Computed values

Compound	Symmetry	System	expt.	Method	Remark	Result
NaScPBr	R3m	-	-	MACE-MPA-0 (machine-learned potential)	-	bulk modulus 36 GPa
CsRbCo2F8	P4/nmm, #129	-	-	r²SCAN	-	net magnetic moment 0.0 μB per atom
Al4PAs3	Pmm2, #25	-	-	LDA	doubtful	hole mass (harmonic mean over directions) 0.290 m_e
B3 AlAs	-	under biaxial strain of -3% in the (001) plane	unstrained AlAs (F-43m): volume 22.67 Å³/atom (diffraction)	PBE	-	volume 23 Å³ per atom
SnZrS2Se2	P3m1, #156	-	-	PBE+D3(BJ)	-	theoretical smallest direct gap 1.269 eV
Fe2CoPt3Ni2	Pmm2, #25	-	-	PBE	-	volume 13 Å³ per atom
Sc2AlGaO6	Cm, #8	under biaxial strain of -1.2% in the (010) plane	-	PBE	doubtful	hole mass (harmonic mean over directions) 1.799 m_e
Au2AgIn	P3m1, #156	-	-	LDA	-	density of states within about 0.2 eV of the Fermi level 0.246 states/eV per atom; mean Fermi velocity 10.38 10⁵ m/s
TaNb3	Fm-3m, #225	-	-	revPBE	-	theoretical band gap 0.0 eV
γ′-Co4N	-	ferromagnetic order	Co4N (Pm-3m): ordered moment 1.43 μB (film, for Co, 300 K, XMCD)	PBE	-	density of states within about 0.4 eV of the Fermi level 1.177 states/eV per atom; spin polarisation near the Fermi level -70.17 %; largest spin moment on one atom 1.916 μB
antiperovskite Fe3RhN	-	-	-	revPBE	-	density of states within about 0.2 eV of the Fermi level 0.776 states/eV per atom; spin polarisation near the Fermi level -53.77 %; largest spin moment on one atom 2.698 μB
Sb3Al4P4As3	R3m, #160	-	-	PBE+D3(BJ)	doubtful: it includes the strain energy of another functional's geometry	formation energy -0.1 eV per atom
Sm2YCdZn4	R-3m, #166	uniaxial [0001] strain of -2%	-	LDA	-	net magnetic moment 1.5 μB per atom
MoSi2-type Cr2Al	-	-	-	SevenNet-l3i5 (machine-learned potential)	-	lowest optical phonon at the zone centre (negative if imaginary) 149.8 cm⁻¹
TaVO5	Pm, #6	-	TaVO5 (Pnma): volume 16.19 Å³/atom (diffraction)	PBEsol	-	volume 12 Å³ per atom
Pb4Sb2S5Te2	R-3m, #166	uniaxial [1-100] strain of -2.4%	-	r2SCAN+rVV10	-	volume 27 Å³ per atom
LiGaW2O8	P2/c, #13	[001], [010] shear strain component = +1.5%	-	SevenNet-0 (machine-learned potential)	-	energy relative to the unstrained cell 0.506 meV/atom; shear stress 0.958 GPa
SiGe	Iba2, #45	-	-	LDA	-	density of states within about 0.2 eV of the Fermi level 0.186 states/eV per atom
Re3B	Cmcm, #63	at 9 GPa	Re3B (Cmcm) at ambient pressure: band gap 0 eV (a metal, no gap)	PBE	-	theoretical band gap 0.0 eV
B2O3	R-3c, #167	under biaxial strain of +3% in the (0001) plane	unstrained B2O3 (phase not stated): band gap 9.0 eV	rev-vdW-DF2	-	theoretical band gap 4.3 eV
InSbSeTe2	R3m, #160	uniaxial [1-100] strain of -1.5%	-	LDA	-	volume 28 Å³ per atom
TaPtS2Se2	P-3m1	-0.5% biaxial strain in the (0001) plane	-	LDA	-	density of states within about 0.2 eV of the Fermi level 0.348 states/eV per atom
Cd3InScO6	R3m	-	-	PBE	-	mean electron effective mass 0.17 electron masses
WMoS4	P-3m1, #164	+1% biaxial (0001) strain at constant perpendicular cell length	-	PBE+D3(BJ)	-	energy relative to the unstrained cell 3.144 meV/atom; mean in-plane stress, positive in tension 2.841 GPa